With PBE0@PBE, we obtain for a two-dimensional structure of BiLiCl4 (C2/m, no. 12) (2-layer stack) an EA of 3.96 eV. Calculations on a (110) slab of β-AlNi (10.2 Å thin film) with DFT (LDA) yield a work function Φ of 4.88 eV. Experiment gives it a work function of 4.81 eV (CsCl structure (B2), (110) face, photoemission low-energy cutoff). Calculations on a (11-20) slab of FeNi (P-6m2, no. 187) (7.4 Å thin film) with DFT-PBE yield a N(E) within ~0.2 eV of EF of 1.041 states/eV per atom, a DOS spin polarization near EF of -66.95 % and a highest spin moment of any atom of 2.893 μB. Calculations on Mg3Au (P63/mmc) with LDA+SOC (remark: doubtful: it includes the strain energy of another functional's geometry) yield a formation energy from the elements of -0.43 eV/atom. Calculations on InAlS3 (Cm) with DFT-PBEsol yield an atomic volume of 20.7 Å^3/atom. Calculations on HfMgAs2 (I-42d, no. 122) with DFT-PBEsol yield a formation energy from the elements of -0.43 eV/atom. With TPSS, we obtain for a Ta_Hf center in ZrHfSe2Te2 (P3m1, no. 156) (1 in every 4 substituted) a N(E) within ~0.4 eV of EF of 0.305 states/eV per atom. With DFT-PBEsol, we obtain for a neutral V_Te center in MnTe (P-3m1, no. 164) (36 atoms/cell) a N(E) within ~0.4 eV of EF of 0.522 states/eV per atom, a total spin magnetic moment of the cell of 0.088 μB and a highest spin moment of any atom of 3.832 μB. With DFT-PBE, we obtain for the (11-20) surface of Li2TaNbO6 (R-3) (5.2 Å film) (remark: doubtful: the cells may differ in a second way, such as a distortion that only some of them made, so their differences needn't come from the stated change) a mean nearest-neighbour distance of 1.883 Å, a slab thickness between the outermost nuclei of 4.788 Å and a minimum atomic pair distance r_min of 1.781 Å. Calculations on Zn3SSe2 (P3m1, no. 156) with PBE+D3(BJ) yield an atomic volume of 21.7 Å^3/atom. Calculations on a (010) slab of In3PAs2 (Imm2, no. 44) (12.7 Å thin film) with WC yield an ionization potential (IP) of 4.77 eV. With DFT (LDA), we obtain for the (10-10) surface of 2H-SiC (P63mc) (5.3 Å film, hydrogen-capped) (remark: doubtful: it includes the strain energy of another functional's geometry) a surface formation energy with respect to the bulk and H2 molecules of -0.100 J m-2.